{"compound": "2H-tin disulfide", "space_group": "P3̄m1", "system": "+2.4% uniaxial strain parallel to [112̄0]", "method": "HSE06+D3(BJ)", "calculated min. direct gap [eV]": 2.722, "elastic strain energy [meV atom⁻¹]": 4.805, "axial stress under uniaxial loading (tensile positive) [GPa]": 2.902, "measured": "unstrained SnS2 (P-3m1): smallest direct gap 2.88 eV (optical measurement)"}
{"compound": "BaCa3Te4", "space_group": "P4/mmm", "system": "at 2 GPa", "method": "vdW-DF2", "calculated min. direct gap [eV]": 1.801}
{"compound": "ScAl₅N₆", "space_group": "P3m1", "method": "r2SCANh", "calculated min. direct gap [eV]": 4.156}
{"compound": "MgAu₂F₈", "space_group": "C2/m", "system": "-4.5% equibiaxial strain in (001), other strain components zero", "method": "TASK", "calculated min. direct gap [eV]": 2.514}
{"compound": "PNO", "space_group": "Cc", "system": "biaxial ε_∥ = -1.5%, (001) plane", "method": "HSE12s", "calculated min. direct gap [eV]": 7.593}
{"compound": "NaS", "space_group": "P-1", "system": "on the lattice of NaSe", "method": "GLLB-SC", "calculated min. direct gap [eV]": 3.674}
{"compound": "3R-silver indium oxide", "system": "biaxial ε_∥ = +0.8%, (112̄0) plane", "method": "M08-SO", "calculated min. direct gap [eV]": 5.308, "measured": "unstrained AgInO2 (3-layer polytype, R-3m): smallest direct gap 3.0 eV (powder, diffuse reflectance)"}
{"compound": "MoSTe", "space_group": "R3m", "system": "biaxial ε_∥ = -1%, (0001) plane", "method": "HSE06+D3(BJ)", "calculated min. direct gap [eV]": 2.000}
{"compound": "ordered Mg₀.₄Zn₀.₆O", "space_group": "Cm", "system": "keeping the Cd₂Zn₃O₅ lattice", "method": "hybrid DFT (HSE06)", "calculated min. direct gap [eV]": 2.864, "measured": "Mg0.4Zn0.6O (alloy, wurtzite, P63mc): optical gap 4.35 eV (film, 298 K, approximate, excitonic absorption edge, barrier layers, optical transmittance)"}
{"compound": "SrAl₄S₇", "space_group": "C2/c", "system": "+1% uniaxial strain parallel to [010]", "method": "hybrid DFT (HSE06)", "calculated min. direct gap [eV]": 3.832}
{"compound": "BaCd₂S₃", "space_group": "Immm", "system": "keeping the BaSr₂S₃ lattice", "method": "HSEsol", "calculated min. direct gap [eV]": 1.325}
{"compound": "bismuth tantalate", "space_group": "I4₁/a", "method": "GW (G₀W₀@HSE06)", "calculated min. direct gap [eV]": 5.111, "measured": "BiTaO4 (P-1): band gap 2.77 eV (powder, UV-visible diffuse reflectance)"}